Within r2SCAN meta-GGA, ZnBeS2 (zinc beryllium sulfide) (R3m) is found to have a magnetic moment of 0.0 μB per atom. La7Cu6RhO21 (lanthanum copper rhodium oxide) (P-1) was studied in r2SCAN meta-GGA, where its highest magnetic moment on any atom equals 0.73 μB and its magnetisation μ_0M equals 0.06 T. Within r2SCAN meta-GGA, W2Zr7Ge2C8 (P63/mmc) is found to have a density of 8.08 g/cm³, an energy relative to competing phases of 73 meV atom⁻¹ and an electronic density of states at the Fermi level N(E_F) of 0.20 per eV per atom. TiN4O12 (P21/c) was studied in HSE06 hybrid DFT, where its theoretical electronic band gap equals 4.7 eV. Within HSE06 hybrid DFT, orthorhombic BaSi2O5 is found to have a theoretical electronic band gap of 6.6 eV. ThCe2PbGe4O16 (P1) was studied in r2SCAN meta-GGA, where its G-modulus equals 60 GPa and its Young modulus equals 160 GPa. Y3Cu3Sb4 (yttrium copper antimonide) (I-43d) was studied in r2SCAN meta-GGA, where its theoretical electronic band gap equals 0.5 eV. Within r2SCAN+rVV10, BiReO5 (P-1) is found to have a G-modulus of 17 GPa and a Young modulus of 44 GPa. Measurements on WCaSr2O6 (P21/c) find a highest zone-centre phonon of 818 cm⁻¹ (powder, Raman). double perovskite WCaSr2O6 (P21/c) was studied in HSE06 hybrid DFT (remark: without LO-TO splitting), where its highest optical phonon frequency at Γ equals 832 cm⁻¹. MoOsB2 (molybdenum osmium boride) (Imm2) was studied in GGA-PBEsol, where its formation energy per atom equals -0.2 eV atom⁻¹. SrAg2O2 (strontium silver oxide) (P41212) was studied in HSE06 hybrid DFT, where its theoretical minimum direct band gap equals 2.59 eV and its bandgap calculated with spin–orbit coupling (SOC) equals 2.55 eV. Sr3SiO5 (P4/ncc) (wavelength: 405) was studied in HSE06 hybrid DFT, where its 405 nm refractive index calculated with the HSE06 hybrid functional equals 1.78 and its Δn at 405 nm (HSE06 bands) equals 0.006.